In2AlP3 (Imm2) | DFT-PBEsol (remark: without LO-TO splitting) | highest zone-center phonon frequency 418 cm⁻¹
HfZr5N6 (C2/m), under biaxial strain of +2% in the (100) plane | PET-OMAD-S (machine-learned potential) | energy relative to the unstrained cell 12.66 meV/atom | mean in-plane stress, positive in tension 8.480 GPa
TaVCSi (R3m), +2.25% biaxial strain in the (0001) plane, other dimensions held | DFT-PBE | mean distance to the nearest neighbour 2.260 Å | shortest distance from Si to its first shell of neighbours 2.727 Å | longest distance from Si to its first shell of neighbours 3.109 Å
double perovskite Cs2NaScCl6 (Fm-3m) | vdW-DF2 | volume 30.3 Å³ per atom
In3GaSbBi3 (Pmm2), -0.5% uniaxial deformation along [100] | DFT-PBEsol | energy relative to the unstrained cell 0.085 meV/atom | uniaxial stress, positive in tension -0.201 GPa
TaNbCN (P3m1), under biaxial strain of +2.4% in the (11-20) plane | PET-OMat-S (machine-learned potential) | energy relative to the unstrained cell 12.27 meV/atom | mean in-plane stress, positive in tension 6.471 GPa
InAlN2 (P-6m2) | DFT (LDA) | volume 12.4 Å³ per atom
Tl2BiSbTe4 (C2/m) | PET-OMat-S (machine-learned potential) | volume 35.9 Å³ per atom
α-Zn3P2 (P42/nmc), +1.6% biaxial strain in the (001) plane | DFT-PBE | energy relative to the unstrained cell 2.920 meV/atom | mean in-plane stress, positive in tension 1.655 GPa
PtSe2, 2D sheet | DFT-PBEsol | lattice constant a 3.700 Å | mean distance to the nearest neighbour 2.498 Å | height between the outermost atoms 2.591 Å
delta′-Ti2N, under biaxial strain of +1.5% in the (001) plane | DFT-PBEsol | density of states at the Fermi level 0.451 states/eV per atom | energy relative to the unstrained cell 8.057 meV/atom | mean in-plane stress, positive in tension 6.641 GPa
CsCl-type LaZn (Pm-3m) | WC | density of states within about 0.2 eV of the Fermi level 0.996 states/eV per atom | mean Fermi velocity 4.455 10⁵ m/s
HfSi2GeO8 (P-1) | DFT-r2SCAN | formation energy -2.79 eV per atom
BeCd2HgTe4 (Pm) | PET-OMAD-S (machine-learned potential) | formation energy -0.28 eV per atom
Pb2BiNbO6 (P4/mmm) | DFT-PBEsol | lattice constant a 4.217 Å | lattice constant c 8.412 Å | density 9.015 g/cm³ | mean distance to the nearest neighbour 2.221 Å
Li6CoB4O10 (P-1) | DFT-r2SCAN | largest spin moment on one atom 2.700 μB
TiMoTe4 (P-3m1), under biaxial strain of -3% in the (0001) plane | rev-vdW-DF2 | lattice constant a 3.513 Å | lattice constant c 28.33 Å | density 7.175 g/cm³ | mean distance to the nearest neighbour 2.741 Å | shortest distance from Mo to its first shell of neighbours 2.727 Å | longest distance from Mo to its first shell of neighbours 2.728 Å
Ba2RuTaO6 (P4/mmm) | MS2 | density of states within about 0.2 eV of the Fermi level 0.205 states/eV per atom | spin polarisation near the Fermi level -70.64 % | largest spin moment on one atom 0.792 μB
LuY (Pm-3m) | DFT-PBEsol | volume 29.5 Å³ per atom
Ca2InTaO6 (P4/mmm) | r²SCAN+rVV10 | theoretical band gap 1.40 eV
Ti2MoCo (P4/mmm) | EAM (force field) | volume 15.6 Å³ per atom
MgZnSeTe (Pmm2), +1.5% biaxial strain in the (001) plane | DFT-r2SCAN (remark: without LO-TO splitting) | highest zone-center phonon frequency 279 cm⁻¹
γ-Zn3P2O8 (P21/c) | DFT (LDA) | volume 11.6 Å³ per atom [experiment: Zn3P2O8 (C2/c): volume 12.80 Å³/atom (diffraction)]
cubic SrTiO3 (Pm-3m), +2% uniaxial strain along [110], other dimensions held | DFT-PBEsol | lowest optical phonon at the zone centre (negative if imaginary) -148.2 cm⁻¹ | mean electronic relative permittivity 6.420 [experiment: unstrained SrTiO3 (Pm-3m): electronic permittivity 6.1 (from refractive index squared)]
Sc2GaN3 (P-3m1), under biaxial strain of -0.5% in the (0001) plane | DFT-PBEsol | lattice constant a 3.108 Å | lattice constant c 7.510 Å | density 5.329 g/cm³ | mean distance to the nearest neighbour 2.177 Å | shortest distance from N to its first shell of neighbours 2.150 Å | longest distance from N to its first shell of neighbours 2.218 Å
La5Pb3 (P63/mcm) | DFT-PBE | density of states within about 0.4 eV of the Fermi level 1.097 states/eV per atom
Pb2SSe (C2/m), +3% biaxial strain in the (001) plane, other dimensions held | DFT-PBE | theoretical band gap 0.31 eV [experiment: unstrained PbS0.5Se0.5 (alloy, Fm-3m): band gap 0.33 eV (300 K)]
GaAl2PAs2 (P3m1), +0.75% biaxial strain in the (0001) plane | CHGNet 0.3.0+D3(BJ) (machine-learned potential) | energy relative to the unstrained cell 0.727 meV/atom | mean in-plane stress, positive in tension 0.427 GPa
AgPO3 (R3m) | DFT-r2SCAN | density 4.520 g/cm³ | mean distance to the nearest neighbour 1.679 Å | lattice constant a 5.496 Å | mean distance from the P site to its 3 nearest neighbours 1.481 Å
In3Al2GaSe6, sheet, +1.5% biaxial strain in its plane | PBE0@PBE (remark: doubtful) | ionization potential 6.95 eV
Sr11Co2Si10 (C2/m) | DFT-PBE | largest spin moment on one atom 0.000 μB
SiGeO4 (P1) | DFT-r2SCAN | lattice constant a 4.984 Å | lattice constant b 7.197 Å | lattice constant c 7.260 Å | density 2.537 g/cm³ | mean distance to the nearest neighbour 1.647 Å | shortest distance from Si to its first shell of neighbours 1.607 Å